Calculated properties

Task: estimate the r2SCAN meta-GGA result for Mn24Co5 (space group C2).
Answer: mass per unit volume 6.91 g/cc, signed distance to the hull of all other phases (positive above) 201 meV/atom, E_coh 3.40 eV per atom and total density of states (TDOS) at EF 0.57 per eV per atom

Q: What does r2SCAN meta-GGA give for ScPdBi (space group P63/mmc) (remark: the magnetic order is undecided)?
A: The net magnetic moment μ is 0.19 μB/atom.

Q: What does r2SCAN meta-GGA give for BaAlSi5O2N7 (space group P1)?
A: The net magnetic moment μ is 0.00 μB/atom.

Task: estimate the r2SCAN meta-GGA result for Ag2GeTeO6 (space group R3).
Answer: volume 12.9 Å³ per atom

Task: estimate the r2SCAN meta-GGA result for CaZn3Pt4O12 (space group Im-3).
Answer: formation energy -1.12 eV per atom

Q: What does r²SCAN+rVV10 give for Hg2SnSiAs4 (space group I-4)?
A: The volume is 25.9 Å³ per atom.

Q: What does r2SCAN meta-GGA give for Sc5Te2 (space group Cmcm) (remark: the magnetic order is undecided)?
A: The maximum magnetic moment on an individual atom is 0.47 μ_B, the net magnetization is 0.08 T, the magnitude of the spin polarisation of the Fermi-level density of states is 5 % and the E(lowest non-FM order) − E(FM) is 0.0 meV per magnetic atom.

Task: estimate the r2SCAN meta-GGA result for TiMn6Al5 (space group Immm).
Answer: formation energy -0.31 eV per atom

Task: estimate the r²SCAN+rVV10 result for the (201) surface plane of Sb3Se4 (space group C2/m).
Answer: surface energy σ 0.10 J/m2

Q: What does r²SCAN+rVV10 give for Pb7GeTe8 (space group Fm-3m)?
A: The net magnetic moment μ is 0.00 μB/atom.

Task: estimate the HSE06 hybrid DFT result for Zn2As2O7 (zinc pyroarsenate) (space group C2/c).
Answer: calculated E_gap 4.25 eV

Task: estimate the r2SCAN meta-GGA result for the (001) surface plane of BaV2O6 (barium metavanadate) (space group C222).
Answer: ionisation energy 5.56 eV

Task: estimate the r2SCAN meta-GGA result for the (312) surface plane of Hf2Ni (space group I4/mcm) (treated as non-magnetic).
Answer: vacuum work function 3.92 eV

Q: What does r2SCAN meta-GGA give for ThTi2O6 (space group P-31m)?
A: The K0 is 188 GPa.

Task: estimate the r²SCAN+U with independent particles and HSE06's gap, where absorption reaches 1 per μm result for Ca2VO3 (space group P-3m1) (gap: HSE06, wavelength: 589, thickness: 500) (remark: 0.30 eV above the gap).
Answer: absorption onset (α = 1 μm⁻¹) 3.43 eV

Q: What does r2SCAN meta-GGA give for the (100) surface plane of AgPbF6 (space group P-1)?
A: The ionisation energy is 8.93 eV.

Task: estimate the r2SCAN meta-GGA result for MgSnN2 (magnesium tin nitride) (space group Pmc21).
Answer: formation energy -0.50 eV per atom

Q: What does r2SCAN meta-GGA give for Sr2CuCrO3S (space group P4/nmm)?
A: The maximum magnetic moment on an individual atom is 2.23 μ_B, the net magnetization is 0.00 T and the E(lowest non-FM order) − E(FM) is -11 meV per magnetic atom.

Q: What does r²SCAN+rVV10 give for Mg5O4(OH)2 (space group R-3m)?
A: The layer exfoliation energy is 39.9 meV Å⁻².

Q: What does r2SCAN meta-GGA give for BaSrInSbO6 (space group F-43m)?
A: The mass per unit volume is 6.67 g/cc, the signed distance to the hull of all other phases (positive above) is 24 meV/atom and the E_coh is 4.97 eV per atom.

Q: What does r2SCAN meta-GGA give for ScWN3 (space group R3c)?
A: The O2 uptake by weight in the first reaction step is 8.9 %.

Q: What does r2SCAN meta-GGA give for Zr3NiO (space group Cmcm)?
A: The net magnetic moment μ is 0.00 μB/atom.

Task: estimate the r²SCAN+rVV10 result for La3SiSb (space group Cmmm).
Answer: net magnetic moment μ 0.00 μB/atom

Task: estimate the r2SCAN meta-GGA result for Nd3CoP2 (space group Pnma).
Answer: formation energy -1.11 eV per atom

Q: What does r²SCAN+rVV10 give for the (221) surface plane of YIn2Sn (space group P4/mmm)?
A: The vacuum work function is 3.95 eV.

Q: What does HSE06 hybrid DFT give for Ra2CuSeO6 (space group I4/mmm)?
A: The formation energy is -1.46 eV per atom.

Task: estimate the r2SCAN meta-GGA result for YHfN2 (space group R-3m).
Answer: formation energy -1.98 eV per atom

Task: estimate the r²SCAN+rVV10 result for the (10-12) surface of CoAs (space group P63/mmc).
Answer: surface energy σ 1.49 J/m2

Q: What does r²SCAN+rVV10 give for the (110) surface plane of Sr3PN (space group Pm-3m) (remark: may be polar)?
A: The surface energy σ is 1.41 J/m2.

Task: estimate the r2SCAN meta-GGA result for the (11-21) surface plane of LaZrTa3O11 (space group P6322).
Answer: surface energy σ 1.25 J/m2

Q: What does r2SCAN meta-GGA give for KMgP (space group P4/nmm)?
A: The mass per unit volume is 2.09 g/cc, the signed distance to the hull of all other phases (positive above) is -167 meV/atom and the E_coh is 2.79 eV per atom.

Q: What does r2SCAN meta-GGA give for rhombohedral alite (C3S)?
A: The volume is 13.6 Å³ per atom.
In the lab, it shows a volume of 13.10 Å³/atom (diffraction).